Al1 B1 N2 in P3m1, trigonal was studied in HSE06 hybrid DFT, where its calculated band gap Eg equals 5.51 eV.

A free-standing 2D crystal of I1 P1 Zn2 in R3m, rhombohedral (1 layer) was studied in GLLB-SC, where its calculated band gap Eg equals 2.32 eV.

the aluminum indium oxide AlInO3 in R3c, rhombohedral was studied in WC, where its calculated band gap Eg equals 2.40 eV.

In experiments on Si3N4 (amorphous), the band gap is 5.0 eV (stoichiometric). Within HSE06@PBE, beta-Si3N4 in P63/m, hexagonal is found to have a calculated band gap Eg of 5.79 eV.

Experiment gives C (Fd-3m) a band gap of 5.47 eV (diamond, undoped). Within PBE0@PBE, C in Fd-3m is found to have a calculated band gap Eg of 5.88 eV.

Experimentally, bulk CdZnSe2 (alloy, F-43m) has a band gap of 2.1 eV (experimental value quoted from Adachi's 2009 compilation). Within DFT (PBEsol), a (11-20) slab of cadmium zinc selenide CdZnSe2 in P3m1, trigonal (4.2 Å film) is found to have a calculated band gap Eg of 2.33 eV.

Within HSE06 hybrid DFT, the (010) surface of Al6As2PSb3 in Cm (18.7 Å film) is found to have a calculated band gap Eg of 1.06 eV.

Within HSE06@PBE, the (0001) surface of SiSn in R-3m (6.9 Å film, hydrogen-capped) is found to have a calculated band gap Eg of 1.36 eV.